Compound & Space group & Case & Theory & Remark & Result & lab value \\
\hline
PtS & P42/mmc & +0.5% uniaxial strain along [001] & SevenNet-0 (machine-learned potential) & - & V/N 19.1 Å3/atom & unstrained PtS (P42/mmc): volume = 18.36 Å³/atom (diffraction) \\
ScInN2 & P4/mmm & -3% biaxial strain in the (001) plane, other dimensions held & HSE & - & calculated band gap Eg 1.62 eV & - \\
tetragonal In2NP & P-4m2 & same cell size and shape as In2NAs & r²SCAN & - & average nearest-neighbor distance ⟨dNN⟩ 2.346 angstrom; ⟨d⟩ from the P site to its 4 NNs 2.537 angstrom & - \\
cubic AlRuWTi & F-43m & - & LDA+SOC & - & DOS within ~0.2 eV of EF 1.091 states/eV per atom; average electron speed at the Fermi level 3.261 10⁵ m/s & - \\
fcc Cu & - & - & GGA-PBEsol & - & bulk modulus B0 166 GPa & bulk modulus = 140 GPa (cold-drawn) \\
Nb3Sb & Pm-3n & at 6 GPa & WC & - & calculated band gap Eg 0.00 eV & Nb3Sb (A15, Pm-3n) at ambient pressure: band gap = 0 eV (a metal, no gap) \\
tetragonal PdK2Br4 & P4/mmm & - & PBE0@PBE & - & calculated band gap Eg 3.27 eV & optical gap = 1.82 eV (single crystal, 8 K, optical absorption) \\
3C-SiC & F-43m & +1.2% uniaxial strain along [110] & HSE06@PBE & - & calculated band gap Eg 2.16 eV & unstrained SiC (β (cubic, diamond-type), F-43m): band gap = 2.2 eV \\
tetragonal Cu2CdS2 & I4/mmm & - & r²SCAN & - & DOS within ~0.2 eV of EF 0.273 states/eV per atom & - \\
cubic V2W & Fd-3m & - & r²SCAN & - & ν_VRH 0.323; longitudinal sound speed in the polycrystalline material 5.833 km s⁻¹; vt (polycrystal) 2.984 km s⁻¹; θD^el 411.9 K & - \\
Be & P63/mmc & +2.4% uniaxial strain along [0001], other dimensions held & GGA-PBEsol & doubtful & phonon-induced electrical resistivity parallel to the basal plane at room temperature 3.486 μΩ cm; λep 0.161 & unstrained Be (P63/mmc): electron–phonon coupling constant = 0.24 (crystalline state); unstrained Be (α, hcp, P63/mmc): resistivity = 3.13 μΩ cm (in the basal plane, 298 K) \\
rock-salt VC & Fm-3m & - & PBEsol+SOC & - & DOS within ~0.2 eV of EF 0.543 states/eV per atom; average electron speed at the Fermi level 4.807 10⁵ m/s & - \\